According to DFT-LDA, Sn2Si4C3Ge3 (P3m1) has an E_f of 0.4 eV per atom.
According to rVV10, BN (P-6m2) has a V/N of 9 Å3/atom. Experiment gives BN (F-43m) a volume of 5.91 Å³/atom (diffraction).
At the PBE+U level, Li3Gd2Os (P63/mmc) shows a unit cell dimension a of 5.195 angstrom and a lattice parameter c of 10.22 angstrom.
According to DFT (PBE), Sn3SiO8 (Cmmm) (+3% uniaxial strain along [001], other dimensions held) has a frequency of the lowest Γ-point optical mode (negative values denote imaginary frequencies) of 121.3 cm^-1.
According to DFT (PBEsol), GaAl2P2As (P3m1) has a V/N of 21 Å3/atom.
At the PET-OMat-S (machine-learned potential) level, W3Ge2Si4 (Cm) (under biaxial strain of +2.25% in the (001) plane) shows an E_strained − E_unstrained of 17.20 meV per atom and a mean in-plane normal stress in the tension-positive convention of 8.295 GPa.
According to GW (G₀W₀@PBEsol), cubic perovskite SrTiO3 (under biaxial strain of -4.5% in the (111) plane) has a calculated energy band gap of 3.3 eV. Experiment gives unstrained SrTiO3 (Pm-3m) a band gap of 3.2 eV (298 K).
At the DFT (PBEsol) level, a nanosheet of GeBiSbSe4 (biaxially strained in plane by +1.2%) shows an avg. NN distance r_NN of 2.790 angstrom, a distance between the outermost atomic planes of 10.25 angstrom, a d_min(Bi–first shell) of 2.856 angstrom and a longest Bi bond length in the first coordination shell of 3.041 angstrom.
At the DFT-LDA level, 3R-MoS2 (+1.6% strain applied along the [11-20] axis) shows a V/N of 17 Å3/atom. As measured, unstrained MoS2 (R3m) has a volume of 17.73 Å³/atom (diffraction).
At the LDA (VWN) level, PdAgAl4 (P4/mmm) (on the lattice of PdCuAl4) shows a N(E) within ~0.2 eV of E_F of 0.320 states/eV per atom.
According to PBE0@PBE, In3GaTe4 (P3m1) has a calculated minimum direct energy gap of 1.379 eV.
According to DFT-LDA, PdMoTe4 (P-3m1) has a N(E) within ~0.2 eV of E_F of 0.667 states/eV per atom.
According to PBE+U, RbNa7Ni2O6 (C2/m) has a V/N of 16 Å3/atom.
According to DFT (PBEsol), Mn2FeCo (P4/mmm) has a V/N of 11 Å3/atom.
According to DFT (PBE), Mg7Se2Te5 (R3m) has a V/N of 32 Å3/atom.
At the DFT (PBEsol) level, a nanosheet of SnSeS (biaxially strained in plane by +1.5%) shows an electron affinity χ of 5.5 eV.
According to DFT (PBEsol), RbAu3Se2 (P-3m1) (under biaxial strain of +3.6% in the (0001) plane) has a unit cell dimension a of 6.229 angstrom, a lattice parameter c of 5.090 angstrom, a crystal density of 8.099 g cm⁻³, an avg. NN distance r_NN of 2.657 angstrom, a d_min(Se–first shell) of 2.447 angstrom and a longest Se bond length in the first coordination shell of 2.447 angstrom. When unstrained RbAu3Se2 (P-3m1) is measured, a = 6.112 Å (single crystal, single-crystal diffraction).
At the DFT (PBE) level, SnZnTe2 (P4/mmm) shows an E_f of 0.1 eV per atom.
At the DFT (PBE) level, KInH2O2 (Amm2) shows an E_f of -1.0 eV per atom.
According to DFT-LDA, MgCdSe2 (P3m1) has a V/N of 26 Å3/atom.
At the PET-OMat-S (machine-learned potential) level, PtCu3 (Pm-3m) (remark: without LO-TO splitting) shows a highest Γ-point phonon frequency of 225 cm^-1.
According to SCC-DFTB (tight binding), hexagonal diamond Si has a polycrystalline longitudinal sound velocity of 8.876 km s⁻¹, a polycrystalline shear wave velocity of 5.197 km s⁻¹ and a Debye temperature from elastic constants of 628.2 K. When Si (Fd-3m) is measured, the longitudinal speed of sound is 9.04 km/s and the transverse speed of sound is 5.84 km/s (approximate). When Si (diamond, Fd-3m) is measured, the Debye temperature is 640 K (300 K).
At the DFT-LDA level, SnSi2Ge3 (Imm2) shows a unit cell dimension a of 4.015 angstrom, a unit-cell parameter b of 12.03 angstrom, a lattice parameter c of 5.683 angstrom, a crystal density of 4.752 g cm⁻³, an avg. NN distance r_NN of 2.413 angstrom and a d_min(Si–first shell) of 2.378 angstrom.
According to DFT (PBEsol), CoB (Pnma) ((001)-plane biaxial strain: -2.25%, cell clamped out of plane) (remark: doubtful) has a N(E) within ~0.2 eV of E_F of 0.136 states/eV per atom.